rutile MgF2 [P42/mnm] / r2SCANh (remark: of the electrons alone, at long wavelengths) / refractive index: 1.39 / birefringence: 0.0121 [measured: refractive index = 1.38 (approximate), size of the birefringence = 0.012 (single crystal, at 589.3 nm)]
rhombohedral KIO3 [R3m] / PBE+D3 (remark: of the electrons alone, at long wavelengths) / refractive index: 1.97 / birefringence: 0.152 [measured: KIO3 (P1): refractive index = 1.8329 (single crystal, at 589.3 nm, middle principal value)]
delafossite CuAlO2 [R-3m], structure from r2SCAN relaxation / r2SCAN with independent particles and r2SCAN's gap, at long wavelengths / refractive index: 2.30 / birefringence: 0.371
pyrite FeS2 [Pa-3] / r2SCANh (remark: of the electrons alone, at long wavelengths) / refractive index: 3.33 / birefringence: 0.000 [measured: refractive index = 2.5 (pyrite type, at 496 nm)]